{"compound": "bcc indium metal(001) slab", "system": "t_film = 7.6 Å", "method": "DFT-r2SCAN", "electron work function [eV]": 4.02, "lab value": "In (I4/mmm): work function = 4.2 eV"}
{"compound": "brucite-type H2MnO2", "method": "rev-vdW-DF2", "remark": "not the ground state", "a [Å]": 3.324, "cell length c [Å]": 4.617, "density [g cm⁻³]": 3.343, "average distance from each atom to its closest neighbor [Å]": 1.223, "average layer-to-layer distance [Å]": 4.617, "lab value": "a = 3.34 Å (brucite type), density = 3.274 g/cm³ (pyrochroite, calculated from X-ray cell)"}
{"compound": "AlGa7Se4Te4", "system": "two-dimensional structure", "method": "MACE-MPA-0+D3(BJ) (machine-learned potential)", "remark": "doubtful: the cell and its end members may not have kept one structure", "alloy formation energy referenced to the corresponding Ga2TeSe and Al2TeSe sheets [meV per atom]": -13.21}
{"compound": "ScIn2Al3N6", "space_group": "P31m", "method": "PET-OMat-S (machine-learned potential)", "modulus of rigidity (Hill average) [GPa]": 73.72, "aggregate Young's modulus Y (VRH) [GPa]": 190.0, "ω_max(Γ) of the simulation cell [1/cm]": 694.6, "ΔE_mix vs. P3m1 InAlN2 and P3m1 ScAlN2 [meV per atom]": 2.687, "Hill-averaged Poisson ratio": 0.289, "polycrystalline longitudinal elastic wave velocity vl [km/s]": 7.287}
{"compound": "6R-CaSi2", "space_group": "R-3m", "system": "neutral Si vacancy (site 2 of 2), 24-atom cell", "method": "DFT-PBEsol", "D(E) averaged from about 0.4 eV below to about 0.4 eV above EF [states/eV per atom]": 0.274}
{"compound": "Al2NP(11-20) slab", "space_group": "P3m1", "system": "t_film = 10.5 Å", "method": "revPBE+D3(BJ)", "E_vac − E_CBM [eV]": 4.01}
{"compound": "Cd2Mg2O5SZn2", "space_group": "Cm", "method": "SevenNet-l3i5 (machine-learned potential)", "enthalpy of formation [eV atom⁻¹]": -1.47}
{"compound": "clausthalite (lead(II) selenide)", "method": "DFT-PBEsol", "V/N [A^3/atom]": 28.3, "lab value": "volume = 28.45 Å³/atom (120 K, diffraction)"}